Computed values

Task: estimate the PBEsol result for ZrTaSi4 (F222, No. 22) (+3% [001] uniaxial strain).
Answer: volume 15 Å³/atom

Task: estimate the r²SCAN+D3(BJ) result for Cd2BiCl (R3m, No. 160).
Answer: volume 34 Å³/atom

Task: estimate the PBE result for CuPt (P4/mmm) (at 6 GPa).
Answer: volume 14 Å³/atom

Task: estimate the PBE result for PdNi2Sn2 (Pmma, No. 51).
Answer: volume 16 Å³/atom

Q: What does PET-OMat-S (machine-learned potential) give for Ga5Sb4As (R3m, No. 160)?
A: The volume is 29 Å³/atom.

Task: estimate the PBE result for Sn2GeSi (Cm, No. 8) (+0.8% [100] uniaxial strain).
Answer: volume 29 Å³/atom

Q: What does PBE give for SnGeSi4 (P3m1)?
A: The volume is 23 Å³/atom.

Q: What does PET-OMAD-S (machine-learned potential) give for BaSr2Ge3O9 (P4/mmm) (+3% biaxial strain in the (110) plane)?
A: The volume is 12 Å³/atom.

Q: What does PET-OMat-S (machine-learned potential) give for MnHg2Te3 (Cm, No. 8)?
A: The volume is 35 Å³/atom.

Task: estimate the GFN1-xTB (tight binding) result for Bi3SbTe6 (R3m, No. 160).
Answer: volume 30 Å³/atom

Q: What does LDA give for hcp ruthenium (P63/mmc, No. 194) (biaxially strained by -2.4% in the (11-20) plane)?
A: The volume is 13 Å³/atom.
In experiments on unstrained Ru (P63/mmc), the volume is 13.55 Å³/atom (diffraction).

Task: estimate the PET-OMat-S (machine-learned potential) result for Mg4CePtAg2 (R-3m).
Answer: volume 22 Å³/atom

Q: What does PBE give for TaMo5N6 (C2/m, No. 12) (pressure: 2 GPa)?
A: The volume is 10 Å³/atom.

Q: What does PBE give for Nb3WO8 (P2/m, No. 10) (pressure: 20 GPa)?
A: The volume is 11 Å³/atom.

Task: estimate the PBEsol result for InAlSb2 (P3m1) (-1% uniaxial strain along [11-20]).
Answer: volume 32 Å³/atom

Q: What does PW91 give for anti-CdI2-type tantalum hemicarbide (biaxially strained by +1% in the (0001) plane)?
A: The volume is 14 Å³/atom.
As measured, unstrained Ta2C (P-3m1) has a volume of 13.77 Å³/atom (293 K, diffraction).